Calculations on Lu2ScAlO6 [R-3] (R-3 order with 36% unlike pairs) with PBEsol yield a formation energy of -3.39 eV per atom.
With SevenNet-l3i5 (machine-learned potential), we obtain for WSiC<sub>2</sub> [Pm] ([010] axis strained uniaxially by +0.5%) an energy relative to the unstrained cell of 0.222 meV/atom and a uniaxial stress, positive in tension of 1.213 GPa.
Calculations on ZrSe2 [P-3m1] (+2% uniaxial strain along [1-100], other dimensions held) with PBE+D3(BJ) yield a mean distance to the nearest neighbour of 2.685 Å, a shortest distance from Se to its first shell of neighbours of 2.685 Å and a longest distance from Se to its first shell of neighbours of 2.699 Å.
With HSE06@PBE, we obtain for a sheet of InS (+4.5% uniaxial strain along a shortest lattice vector, other dimensions held) a calculated band gap of 2.30 eV.
With PBEsol, we obtain for BaSrTi<sub>2</sub>O<sub>6</sub> [Fm-3m] (remark: doubtful) a hole mass (harmonic mean over directions) of 1.133 m_e.
With PW91, we obtain for TiPt [Pm-3m] (in the unit cell of HfPt) a net magnetic moment of 0.00 μB per atom.
Calculations on cubic Co<sub>3</sub>O<sub>4</sub> (applied [001]–[110] shear of +1.8%) with PBE yield a largest spin moment on one atom of 2.168 μB, an energy relative to the unstrained cell of 0.865 meV/atom and a shear stress of 1.620 GPa. Measurements on unstrained Co3O4 (spinel, Fd-3m) find an ordered moment of 3.26 μB (powder, for Co, 4.2 K, neutron diffraction).
Calculations on Pb<sub>2</sub>ZrTiO<sub>6</sub> [P4/mcc] with SevenNet-0+D3(BJ) (machine-learned potential) yield a volume of 13.3 Å³ per atom.